First-principles data

Within GGA-PBE, orthorhombic Al2CuIr (Cmme) is found to have a lattice constant a of 5.111 Å, a lattice constant b of 8.124 Å, a lattice constant c of 5.251 Å, a density of 9.434 g/cm³, a mean distance to the nearest neighbour of 2.563 Å and a shortest distance between two atoms of 2.556 Å. As measured, it has a = 5.065 Å (X-ray powder diffraction, on the paper's own axes).

trigonal EuP2Zn2 (P-3m1) was studied in GGA-PBEsol, where its lattice constant a equals 4.019 Å, its lattice constant c equals 6.721 Å, its density equals 6.087 g/cm³, its mean distance to the nearest neighbour equals 2.516 Å and its shortest distance between two atoms equals 2.414 Å. In experiments on it, a = 4.087 Å (trigonal CaAl2Si2-type, experimental lattice parameter from earlier work).

Within GGA-PBEsol, Hg substituting for Al (site 1 of 2) in InGaAlN3 (P3m1) (1 in 6) is found to have a lattice constant a of 3.296 Å, a lattice constant c of 16.16 Å, a mean distance from the doped site to its 4 nearest neighbours of 2.268 Å and a change in volume per atom of 2.513 %.

An Y_Sr center in hexagonal GaN5Sr6 (P6_3/mcm) (sublattice concentration 1/12) was studied in GGA-PBEsol, where its lattice constant a equals 6.570 Å, its lattice constant c equals 12.85 Å, its mean distance from the doped site to its 3 nearest neighbours equals 2.296 Å and its change in volume per atom equals -1.957 %.

Within LDA, a Fe_Ni center in hexagonal NiSe (sublattice concentration 1/16) (remark: doubtful) is found to have a lattice constant a of 3.615 Å, a lattice constant c of 5.043 Å, a mean distance from the doped site to its 8 nearest neighbours of 2.435 Å and a change in volume per atom of -0.322 %.

Within GGA-PBE, rhombohedral Au5CuSn6 (R-3) is found to have a lattice constant a of 7.599 Å and a lattice constant c of 16.65 Å.

Within GGA-PBEsol, a Mo_In center in rhombohedral GaInO3 (R3c) (25% Mo substitution) is found to have a lattice constant a of 5.255 Å, a lattice constant c of 13.80 Å, a mean distance from the doped site to its 6 nearest neighbours of 2.097 Å and a change in volume per atom of 0.027 %.

Within r²SCAN, rhombohedral Al2InO6Sc (R3) is found to have a lattice constant a of 5.057 Å and a lattice constant c of 13.95 Å.

cubic CTi was studied in GGA-PBE, where its lattice constant a equals 4.332 Å, its density equals 4.892 g/cm³, its mean distance to the nearest neighbour equals 2.166 Å and its shortest distance between two atoms equals 2.166 Å. In experiments on it, a = 4.325 Å (fcc (rock-salt)) and the density is 4.93 g/cm³ (face-centred cubic, 298 K).

Within GGA-PBEsol, an O_N center (site 2 of 2) in delta-MoN (P6_3mc) (4.17% O substitution) is found to have a lattice constant a of 5.679 Å, a lattice constant c of 5.634 Å, a mean distance from the doped site to its 6 nearest neighbours of 2.220 Å and a change in volume per atom of 0.152 %.

Within r²SCAN, monoclinic HfO4Ti (P2_1/m) is found to have a lattice constant a of 6.090 Å, a lattice constant b of 3.593 Å and a lattice constant c of 6.806 Å.

A sheet of ScSbSeTe2 was studied in GGA-PBE, where its lattice constant a equals 4.131 Å, its mean distance to the nearest neighbour equals 2.903 Å, its height between the outermost atoms equals 6.886 Å and its mean distance from Sb to its 6 nearest neighbours equals 3.014 Å.

Within r²SCAN, tetragonal Ag3AsSe4 (I-42m) is found to have a lattice constant a of 6.009 Å and a lattice constant c of 11.57 Å.

Within GGA-PBE, rhombohedral CoNiSi4 (R-3m) is found to have a lattice constant a of 3.803 Å and a lattice constant c of 18.66 Å.

orthorhombic GeSi (Imm2) was studied in GGA-PBEsol, where its lattice constant a equals 3.929 Å, its lattice constant b equals 6.788 Å and its lattice constant c equals 6.803 Å.

A Cl_S center (next to 3 Ti) in trigonal S2Se2TiV (P3m1) (25% Cl substitution) was studied in PBE+D3(BJ), where its lattice constant a equals 3.291 Å, its lattice constant c equals 12.16 Å, its mean distance from the doped site to its 3 nearest neighbours equals 2.498 Å and its change in volume per atom equals 0.950 %.

monoclinic HfO4Zr (P2_1) was studied in GGA-PBEsol, where its lattice constant a equals 5.026 Å, its lattice constant b equals 5.047 Å, its lattice constant c equals 5.232 Å, its density equals 8.352 g/cm³, its mean distance to the nearest neighbour equals 2.061 Å and its β of the conventional cell equals 90.00 °.

Within PBE+D3(BJ), trigonal GaIn3SSe3 (P3m1) is found to have a lattice constant a of 3.923 Å and a lattice constant c of 16.55 Å.

MoSi2-type Ni2Ta was studied in GGA-PBEsol, where its lattice constant a equals 3.135 Å and its lattice constant c equals 7.795 Å. Experiment gives Ni2Ta (I4/mmm) a = 3.154, c = 7.905 Å (diffraction).

monoclinic O2Si (C2) was studied in GGA-PBE, where its lattice constant a equals 7.664 Å, its lattice constant b equals 12.06 Å, its lattice constant c equals 4.963 Å and its β of the conventional cell equals 113.7 °.

cubic AgCl6Cs2In was studied in GGA-PBEsol, where its lattice constant a equals 10.38 Å, its density equals 4.164 g/cm³, its mean distance to the nearest neighbour equals 2.772 Å and its mean distance from Cs to its 12 nearest neighbours equals 3.671 Å. As measured, it has a = 10.469 Å (213 K, diffraction).

Within PBE+D3(BJ), a Pb_Al center in hexagonal Al2B3GaN3P3 (P-62m) (sublattice concentration 1/6) is found to have a lattice constant a of 5.536 Å, a lattice constant c of 6.549 Å, a mean distance from the doped site to its 3 nearest neighbours of 2.100 Å and a change in volume per atom of 1.105 %.

A N_O center in orthorhombic Cu2O (Cmme) (doped with 12.5% nitrogen and biaxially strained by +2.4% in the (110) plane) was studied in GGA-PBE (remark: doubtful), where its lattice constant a equals 5.797 Å.

Zn substituting for Na in rock-salt NaF (Fm-3m) (1 in 16) was studied in GGA-PBEsol, where its lattice constant a equals 4.649 Å, its mean distance from the doped site to its 6 nearest neighbours equals 2.353 Å and its change in volume per atom equals 1.093 %.

Within GGA-PBEsol, orthorhombic CdPb3SeTe3 (Pmmm) is found to have a lattice constant a of 4.405 Å, a lattice constant b of 6.273 Å, a lattice constant c of 8.775 Å, a density of 8.189 g/cm³, a mean distance to the nearest neighbour of 3.052 Å and a mean distance from Pb to its 6 nearest neighbours of 3.145 Å.

A Sb_Pb center in orthorhombic Au2P2Pb (Cmcm) (sublattice concentration 1/6) was studied in GGA-PBEsol, where its lattice constant a equals 3.231 Å, its lattice constant b equals 11.35 Å, its lattice constant c equals 11.20 Å, its mean distance from the doped site to its 9 nearest neighbours equals 3.133 Å and its change in volume per atom equals -0.286 %.

monoclinic AlGaO3 (Cc) was studied in r²SCAN, where its lattice constant a equals 9.835 Å, its lattice constant b equals 5.595 Å and its lattice constant c equals 5.000 Å.

Within r²SCAN, Zr (Fm-3m) is found to have a lattice constant a of 4.536 Å, a density of 6.492 g/cm³, a mean distance to the nearest neighbour of 3.207 Å and a shortest distance between two atoms of 3.207 Å. Experimentally, Zr (hcp, P63/mmc) has a density of 6506 kg/m³.

Within GGA-PBE, orthorhombic Ag2Sr (Imma) is found to have a lattice constant a of 4.849 Å, a lattice constant b of 7.771 Å, a lattice constant c of 8.389 Å, a density of 6.374 g/cm³, a mean distance to the nearest neighbour of 3.003 Å and a shortest distance between two atoms of 2.831 Å. When Ag2Sr (Imma) is measured, a = 4.817, b = 7.71, c = 8.263 Å (diffraction, on the paper's own axes).

In2GaAlO6 (Cm) was studied in GGA-PBEsol, where its lattice constant a equals 12.27 Å, its lattice constant b equals 3.200 Å and its lattice constant c equals 5.952 Å.

Within GGA-PBE, a Sn_Sb center in trigonal AsGa3PSb (P3m1) (sublattice concentration 1/4) is found to have a lattice constant a of 4.095 Å, a lattice constant c of 10.22 Å, a mean distance from the doped site to its 4 nearest neighbours of 2.615 Å and a change in volume per atom of -0.274 %.

Within r²SCAN, Al is found to have a lattice constant a of 3.994 Å, a density of 2.813 g/cm³, a mean distance to the nearest neighbour of 2.824 Å and a mean distance from Al to its 12 nearest neighbours of 2.824 Å. In experiments on it, a = 4.05 Å (298 K, 99.996% purity) and the density is 2.7 g/cm³ (cubic, 293 K).